{"compound": "Sb2Se2Te", "space_group": "R3m, #160", "system": "+3% equibiaxial strain in (0001)", "method": "LAK", "calculated band gap [eV]": 0.19}
{"compound": "NaAuRe2O8", "space_group": "I-4, #82", "method": "PBEsol", "remark": "doubtful", "hole mass (harmonic mean over directions) [m_e]": 3.038}
{"compound": "ordered W0.5Mo0.5Se2", "system": "free-standing 2D crystal", "method": "PBE0@PBE", "electron affinity [eV]": 3.00}
{"compound": "BaAl2TiO6", "space_group": "P4/mmm, #123", "system": "with the lattice vectors of BaAl2HfO6", "method": "PBEsol", "hole mass (harmonic mean over directions) [m_e]": 1.735}
{"compound": "GeS (germanium(II) sulfide)", "space_group": "F-43m, #216", "system": "P = 2 GPa", "observed": "GeS (amorphous) at ambient pressure: density 3.31 g/cm³ (red-brown form, specific gravity)", "method": "PBEsol", "density [g/cm³]": 3.400, "mean distance to the nearest neighbour [Å]": 2.551, "shortest distance from Ge to another atom [Å]": 2.551}
{"compound": "Cd4HfSnO8", "space_group": "P2/m", "system": "+1% biaxial strain in the (010) plane", "method": "MACE-MPA-0 (machine-learned potential)", "volume [Å³/atom]": 13.5}
{"compound": "Fe3Pb2", "space_group": "R-3m, #166", "method": "PET-OMat-S (machine-learned potential)", "remark": "without LO-TO splitting", "top optical phonon [cm-1]": 218}
{"compound": "ceria (CeO2)", "space_group": "Fm-3m", "system": "-2% uniaxial strain along [110]", "method": "PBE+D3(BJ)", "lowest optical phonon at the zone centre (negative if imaginary) [cm⁻¹]": 291.4}
{"compound": "TiO2", "space_group": "P3121", "system": "-0.5% uniaxial strain along [0001]", "method": "PBE", "mean transverse strain [%]": 0.219}
{"compound": "Ru2IrNiAl4", "space_group": "R-3m", "method": "PBE", "calculated band gap [eV]": 0.00}
{"compound": "C14 Laves phase Fe2Ta", "system": "with the lattice vectors of Fe2W", "method": "PBE", "remark": "doubtful", "net moment [μB/atom]": 0.16}
{"compound": "Rb2CO3 (dirubidium carbonate)", "space_group": "P63/mcm, #193", "method": "r²SCAN", "calculated smallest direct gap [eV]": 4.504}
{"compound": "PdCoNi2", "space_group": "F-43m, #216", "method": "EAM (force field)", "remark": "without LO-TO splitting", "top optical phonon [cm-1]": 245}
{"compound": "Ru (ruthenium metal)", "system": "+1% equibiaxial strain in (0001)", "method": "LDA", "density of states within about 0.2 eV of the Fermi level [states/eV per atom]": 0.772, "mean Fermi velocity [10⁵ m/s]": 6.928}
{"compound": "Fe3Co2", "space_group": "I4/mmm", "method": "EAM (force field)", "bulk modulus [GPa]": 184}
{"compound": "ScIn2GaO6", "space_group": "R3, #146", "method": "PBE", "remark": "without LO-TO splitting", "top optical phonon [cm-1]": 609}
{"compound": "zinc-blende Si0.5Ge0.5", "system": "-0.75% equibiaxial strain in (001)", "method": "GFN1-xTB (tight binding)", "energy relative to the unstrained cell [meV/atom]": 0.954, "mean in-plane stress, positive in tension [GPa]": -0.890}
{"compound": "CoSe", "space_group": "P63/mmc", "method": "PBEsol", "lowest optical phonon at the zone centre (negative if imaginary) [cm⁻¹]": 99.77}
{"compound": "TlPbI3", "space_group": "Cmcm", "observed": "band gap 2.3 eV (indirect)", "method": "PBEsol", "calculated band gap [eV]": 2.07}
{"compound": "Pb4HgSnSe6", "space_group": "P-3m1, #164", "method": "PBE", "remark": "doubtful: the gap is so narrow that the bands may be inverted", "mean electron mass [m_e]": 0.13}
{"compound": "WSO6", "space_group": "P4mm", "method": "PBEsol", "mean electron mass [m_e]": 1.93}
{"compound": "In2AlN2P", "space_group": "Pm", "method": "PBEsol", "density of states within about 0.4 eV of the Fermi level [states/eV per atom]": 0.065}
{"compound": "ordered Zr0.25Ti0.75O2", "space_group": "Cmmm, #65", "system": "under +3% shear between [100] and [010]", "method": "LDA", "mean distance to the nearest neighbour [Å]": 1.945, "shortest distance from O to its first shell of neighbours [Å]": 1.918, "longest distance from O to its first shell of neighbours [Å]": 2.060}
{"compound": "2H-SiC", "space_group": "P63mc", "system": "-0.8% biaxial strain in the (10-10) plane", "observed": "unstrained SiC (P63mc): volume 10.34 Å³/atom (diffraction)", "method": "PBE+D3", "volume [Å³/atom]": 10.3}
{"compound": "Ge6SSe3Te2", "space_group": "Cm", "method": "MACE-MPA-0 (machine-learned potential)", "remark": "without LO-TO splitting", "top optical phonon [cm-1]": 226}
{"compound": "TiBiFe2O6", "space_group": "R3", "system": "+1% biaxial strain in the (0001) plane", "method": "PBEsol", "density of states within about 0.2 eV of the Fermi level [states/eV per atom]": 0.777, "largest spin moment on one atom [μB]": 3.546, "energy relative to the unstrained cell [meV/atom]": 1.656, "mean in-plane stress, positive in tension [GPa]": 2.513}
{"compound": "MgCd2Zn2S5", "space_group": "R3m", "system": "at 4 GPa", "method": "rVV10+U", "mean electron mass [m_e]": 0.18}
{"compound": "Sm-type metallic lithium", "system": "+2% [0001] uniaxial strain, lateral dimensions fixed", "method": "AM05", "density of states within about 0.2 eV of the Fermi level [states/eV per atom]": 0.495, "mean Fermi velocity [10⁵ m/s]": 7.765}
{"compound": "In4Ga3As7", "space_group": "R3m, #160", "system": "-3% equibiaxial strain in (0001)", "method": "r²SCAN", "remark": "doubtful: the gap is so narrow that the bands may be crossed or inverted", "calculated band gap [eV]": 0.14}
{"compound": "Al2AgCuCl8", "space_group": "P-4, #81", "method": "SevenNet-l3i5 (machine-learned potential)", "energy of formation [eV/atom]": -1.24}
{"compound": "YPt2SnP", "space_group": "P4/nmm, #129", "method": "PBEsol", "energy of formation [eV/atom]": -0.89}
{"compound": "hexagonal PtSn", "system": "-2% [1-100] uniaxial strain", "method": "PBEsol", "mean transverse strain [%]": 0.782}